Simulation summary

crystal & space group & case & method & remark & result & lab value \\
\hline
ZrNi3 & Pm-3m & on the lattice of TiNi3 & DFT (LDA) & - & net magnetization 0.00 μB/atom & - \\
hafnium platinum sulfide HfPtS$_4$ & P2/m & - & PBE+rVV10L & - & average electron effective mass 0.46 m₀ & - \\
MgGeO$_2$ & Cmc2$_1$ & under uniaxial strain of +1.5% in the [010] direction, other dimensions fixed & rev-vdW-DF2 & - & harmonic mean of the directional hole effective masses 1.002 m₀; strain energy per atom 0.601 meV atom⁻¹; σ$_{uniaxial}$ (tensile > 0) 1.379 GPa & - \\
potassium nickel selenide KNi$_2$Se$_2$ & I4/mmm & - & DFT-PBEsol & - & cell volume per atom 19.2 Å³ per atom & volume = 20.49 Å³/atom (300 K, diffraction) \\
yttrium tantalum oxide YTaO$_4$ & C2/m & constrained to the ScTaO$_4$ lattice & AM05 & - & computed bandgap 3.88 eV & unstrained YTaO4 (phase not stated): optical gap = 5.0 eV (luminescence excitation spectrum) \\
intermetallic AuCuSn$_2$ & Imm2 & -3% (100) biaxial strain & DFT-PBE & - & strain energy per atom 14.43 meV atom⁻¹; average in-plane stress (tensile positive) -3.602 GPa & - \\
WSSe & Pm & (001) in-plane biaxial strain of -3.6%, no out-of-plane cell relaxation & PBE+rVV10L & - & computed bandgap 0.85 eV & WSSe (P3m1): optical gap = 1.89 eV (film, 1 layer, 4 K, reflectance contrast and photoluminescence) \\
indium gallium yttrium nitride In$_2$GaYN$_4$ & Pm & - & HSE06@PBE & - & computed minimum direct energy gap 1.650 eV & - \\
lead hafnium tin oxide Pb$_2$HfSnO$_6$ & P4/mmm & - & DFT-PBE & - & computed bandgap 2.44 eV & - \\
HfIn$_2$SiO$_7$ & Cm & - & DFT-PBEsol & - & computed minimum direct energy gap 2.724 eV & - \\
hafnium oxide HfO$_2$ & P-3m1 & - & GW (G0W0 from PBE) & - & computed minimum direct energy gap 6.772 eV & HfO2 (monoclinic, P21/c): smallest direct gap = 5.61 eV (powder, 300 K, diffuse reflectance) \\
SnPbGe2P2As2 & Cm & - & DFT-PBE & - & cell volume per atom 23.0 Å³ per atom & - \\
AlY$_3$Si$_6$N$_8$O$_6$ & Cm & - & MACE-MPA-0 (machine-learned potential) & - & cell volume per atom 11.7 Å³ per atom & - \\
PtPdSi & F-43m & - & DFT-PBE & without LO-TO splitting & highest-frequency Γ mode without LO–TO splitting 314 cm⁻¹ & - \\
MnSi & P63/mmc & - & DFT-PBEsol & doubtful: it includes the strain energy of another functional's geometry & total energy with respect to the P213 structure 872.9 meV atom⁻¹ & - \\
Sn$_3$S$_2$Se$_4$ & R3 & at p = 1.5 GPa & PBE+D3(BJ) & doubtful & relative permittivity ε$_r$ (electronic contribution, averaged over directions) 12.64; long-wavelength index of refraction (isotropic average) 3.556 & - \\
chromium molybdenum oxide Cr$_2$MoO$_9$ & Cmmm & - & MS2 & - & electronic density of states near the Fermi level (within about 0.4 eV) 0.308 states/eV per atom & - \\
CsRb3MnO4 & P-1 & - & DFT (r2SCAN) & - & net magnetization 0.33 μB/atom & - \\
indium aluminum zinc oxide InAlZnO$_4$ & R3m & -1% (0001) biaxial strain & DFT-PBE & - & computed bandgap 1.75 eV & - \\
MoNb$_2$Ge$_2$Si$_4$ & Cm & - & DFT-PBEsol & - & formation energy from the elements -0.46 eV atom⁻¹ & - \\
intermetallic AgCu$_3$Al & R3m & - & LAK & doubtful: it includes the strain energy of another functional's geometry & formation energy from the elements 0.03 eV atom⁻¹ & - \\
gadolinium aluminum germanide Gd$_2$AlGe$_3$ & Pnma & - & PBE+U & - & net magnetization 2.42 μB/atom & - \\
TiWSSe$_3$ & P3m1 & - & PBE+D3(BJ) & - & cell volume per atom 19.7 Å³ per atom & - \\
tungsten sulfide WS$_2$ & - & free-standing 2D crystal, uniaxially strained by +0.5% along a shortest lattice vector & DFT-PBE & - & strain energy per atom 0.309 meV atom⁻¹; uniaxial stress (tension positive) 0.659 N/m & - \\
chromium arsenide CrAs & Pnma & (100) in-plane biaxial strain of -2.4%, no out-of-plane cell relaxation & DFT-PBE & - & mean nearest-neighbor separation 2.438 angstrom; minimum distance from As to its nearest neighbors 2.438 angstrom; longest As–X distance (X = first-shell neighbor) 2.539 angstrom & - \\
Sn$_3$Si$_4$Ge$_7$ & R3m & +1.6% (0001) biaxial strain & GFN1-xTB (tight binding) & - & strain energy per atom 4.478 meV atom⁻¹; average in-plane stress (tensile positive) 1.724 GPa & - \\
intermetallic Li$_3$Al$_2$ & R-3m & - & r²SCAN+D3(BJ) & - & electronic density of states near the Fermi level (within about 0.2 eV) 0.182 states/eV per atom & - \\
scandium vanadium arsenide ScVAs$_2$ & R-3m & -1.6% (0001) biaxial strain & DFT-PBE & - & electronic density of states near the Fermi level (within about 0.2 eV) 0.939 states/eV per atom; avg. Fermi velocity v$_F$ 1.999 10⁵ m/s; near-E$_F$ spin polarization 77.20 %; largest single-site spin moment (m$_{max}$) 1.769 μ_B & - \\
ZnSiO3 & Pnma & - & DFT-PBE & - & computed minimum direct energy gap 3.893 eV & - \\
O3-type CoNaO$_2$ & - & uniaxial [0001] strain of -1.5% & DFT-PBEsol & without LO-TO splitting & highest-frequency Γ mode without LO–TO splitting 581 cm⁻¹ & unstrained CoNaO2 (alpha, three-layer hexagonal cell, R-3m): highest zone-centre phonon = 586.4 cm⁻¹ (powder, 300 K, Raman) \\
ordered Cd$_{0.5}$Zn$_{0.5}$Te & P-4m2 & uniaxial [001] strain of +0.8% & PET-MAD-S 1.6 (machine-learned potential) & - & cell volume per atom 31.8 Å³ per atom & - \\
zinc indium gallium oxide Zn$_2$InGaO$_5$ & P6$_3$/mmc & - & DFT-PBE & - & cell volume per atom 12.3 Å³ per atom & - \\